DFT results

A N-for-O substitution (6-fold site) in tetragonal SrTiO₃ (I4/mcm) (on 1 of 24 sublattice sites) was studied in HSE06, where its calculated widest gap near the Fermi level equals 1.448 eV, its calculated gap between filled and empty levels equals 1.256 eV, its net spin moment of the cell equals 1 μB and its largest spin moment on one atom equals 0.527 μB. In experiments on undoped SrTiO3 (perovskite, I4/mcm), the band gap is 3.22 eV (single crystal, 8 K, photoluminescence).
Within r2SCAN, HfZrIrW₃ (R3m) is found to have a volume of 17.8 Å³ per atom.
Within r2SCAN+D3(BJ), a (010)-oriented surface of double perovskite MgLa₂IrO₆ (thickness t = 11.2 Å) (remark: doubtful: it includes the strain energy of another functional's geometry) is found to have a surface energy of 1.72 J/m².
A neutral native Nb interstitial in NiNb₂S₆ (C2/m) (27-site supercell, all Δμ = 0 relative to the elemental phases) was studied in LDA (remark: doubtful: it includes the strain energy of another functional's geometry), where its defect formation energy equals -1.41 eV.
A (101̄0)-oriented surface of LiC₆ (P6/mmm) (thickness t = 3.7 Å) was studied in LDA (remark: doubtful: it includes the strain energy of another functional's geometry), where its surface energy equals 4.02 J/m².
Within HSE06, a (112̄0)-oriented surface of Ti₄SnPN₂ (P6̄m2) (thickness t = 6.2 Å) (remark: doubtful: it includes the strain energy of another functional's geometry) is found to have a surface energy of 1.79 J/m².
Neutral Si on the Pt site (7-fold site) in Zr₂Pt₃Si₄ (P2₁/c) (36-site supercell, all Δμ = 0 relative to the elemental phases) was studied in PBEsol, where its defect formation energy equals 1.91 eV.
Within HSE06, a (112̄0)-oriented surface of BaHfAs₂ (R3̄m) (thickness t = 4.0 Å) is found to have a calculated band gap of 1.62 eV.